Calculations on the strontium chromium zirconium nitride SrCrZr2N4 (No. 63) with r²SCAN yield an average volume per atom of 13.1 Å3/atom. Calculations on Ca5As2 (P-1) with r2SCAN+rVV10 yield an average volume per atom of 30.2 Å3/atom. With r2SCAN+U, we obtain for the sodium uranium fluoride NaUF5 (No. 14) an average volume per atom of 19.2 Å3/atom. In the lab, RbNa2Mn3P4O14Cl (C2/c) shows a volume of 13.37 Å³/atom (293 K, diffraction). With r2SCAN+U, we obtain for RbNa2Mn3P4O14Cl (No. 15) an average volume per atom of 13.4 Å3/atom.